DFT results

We ran DFT-HSE06 on K2SrMgBi2 (P-4m2) (remark: without LO-TO splitting) and found that its maximum zone-center phonon frequency (no LO-TO splitting) is 182 cm⁻¹.
We ran DFT-PBEsol on A-type La2O3 (-1.5% uniaxial strain along [11-20]) (remark: without LO-TO splitting) and found that its maximum zone-center phonon frequency (no LO-TO splitting) is 439 cm⁻¹. In experiments on unstrained La2O3 (P-3m1), the highest zone-centre phonon is 408 cm⁻¹ (single crystal, Raman spectroscopy).
When tetragonal Y2AsN (P4/mmm) is calculated with MACE-MPA-0 (machine-learned potential) (remark: without LO-TO splitting), the maximum zone-center phonon frequency (no LO-TO splitting) is 275 cm⁻¹.
We ran DFT-r2SCAN on WAg5 (R32) (remark: without LO-TO splitting) and found that its maximum zone-center phonon frequency (no LO-TO splitting) is 172 cm⁻¹.
We ran BEEF-vdW on tetragonal ordered Sr0.25Ca0.75S (P4/mmm) (remark: without LO-TO splitting) and found that its maximum zone-center phonon frequency (no LO-TO splitting) is 281 cm⁻¹.
When tetragonal AgNb5 (P4/mmm) is calculated with DFT-HSE06 (remark: without LO-TO splitting), the maximum zone-center phonon frequency (no LO-TO splitting) is 229 cm⁻¹.
When monoclinic Au2Te2S (C2/m) is calculated with DFT-r2SCAN (remark: without LO-TO splitting), the maximum zone-center phonon frequency (no LO-TO splitting) is 332 cm⁻¹.
When tetragonal NiCu5Pt2 (I4/mmm) (+2% biaxial strain in the (100) plane) is calculated with EAM (force field) (remark: without LO-TO splitting), the maximum zone-center phonon frequency (no LO-TO splitting) is 280 cm⁻¹.
When orthorhombic SnInSb2 (Cmmm) is calculated with HISS (remark: without LO-TO splitting), the maximum zone-center phonon frequency (no LO-TO splitting) is 129 cm⁻¹.
We ran PET-OMat-S (machine-learned potential) on triclinic Ga5InSb4As2 (P1) (remark: without LO-TO splitting) and found that its maximum zone-center phonon frequency (no LO-TO splitting) is 235 cm⁻¹.
When PdCo8 (I4/mmm) (+3% biaxial strain in the (001) plane, other dimensions held) is calculated with DFT-r2SCAN (remark: without LO-TO splitting), the maximum zone-center phonon frequency (no LO-TO splitting) is 236 cm⁻¹.
When Nb2W3C2N3 (P-6m2) is calculated with DFT-PBEsol (remark: without LO-TO splitting), the maximum zone-center phonon frequency (no LO-TO splitting) is 715 cm⁻¹.